Computed values

Q: What does LDA give for Fe$_2$CoNi$_2$ [I4mm]?
A: The density of states within about 0.2 eV of the Fermi level is 1.184 states/eV per atom, the spin polarisation near the Fermi level is -32.34 % and the largest spin moment on one atom is 2.252 μB.

Q: What does PET-OMAD-S (machine-learned potential) give for Sn$_2$GeSiO$_8$ [Pmmm]?
A: The volume is 10 Å³ per atom.

Q: What does PET-OMat-S (machine-learned potential) give for Fe7Co5Ni2 [Cmmm] (+2.25% shear strain between [100] and [001])?
A: The energy relative to the unstrained cell is 2.033 meV/atom and the shear stress is 2.520 GPa.

Q: What does PET-OMat-S (machine-learned potential) give for GeSiO$_4$ [C2] (pressurized to 3 GPa)?
A: The volume is 14 Å³ per atom.

Task: estimate the r²SCAN result for trirutile magnesium antimonate.
Answer: volume 11 Å³ per atom
As measured, it has a volume of 10.97 Å³/atom (diffraction).

Task: estimate the PET-OMat-S (machine-learned potential) result for Al3BiAsSb [P3m1].
Answer: bulk modulus 49 GPa

Q: What does PBE+D3(BJ) give for GaTaCl$_8$ [P2] (in the InTaCl$_8$ lattice) (remark: doubtful)?
A: The mean distance from the Ga site to its 4 nearest neighbours is 2.250 Å.

Q: What does PET-OMat-S (machine-learned potential) give for MnPdPt$_2$Ni$_4$ [Pmm2]?
A: The formation energy is -0.1 eV per atom.

Task: estimate the GGA-PBE result for a sheet of ZrSn3S8 (-0.75% uniaxial strain in its plane, at right angles to a shortest lattice vector).
Answer: ionization energy 6.7 eV

Task: estimate the PET-OMat-S+D3(BJ) (machine-learned potential) result for InGa$_2$AlTe$_4$ [P3m1].
Answer: elastic constant C44 9.02 GPa

Task: estimate the GGA-PBEsol result for HfTiO$_4$ (hafnium titanate) [P2$_1$].
Answer: lattice constant a 4.830 Å, lattice constant b 4.922 Å, lattice constant c 5.077 Å, density 7.990 g/cm³, mean distance to the nearest neighbour 1.962 Å and β of the conventional cell 90.08 °
As measured, HfTiO4 (Pbcn) has a density of 7.21 g/cm³.

Task: estimate the LDA result for CaMnSe$_2$ [I4$_1$/amd].
Answer: largest spin moment on one atom 4.147 μB